Mg2Hg (Pnma): theory against experiment

Volume: calculated: PBE 21.62 Å³/atom; r2SCAN 20.9 Å³/atom; PBEsol 20.7 Å³/atom; r2SCAN+rVV10 20.53 Å³/atom; LDA 19.36 Å³/atom; MACE-MPA-0 (machine-learned potential) 21.59 Å³/atom | measured: 21.05 Å³/atom (diffraction)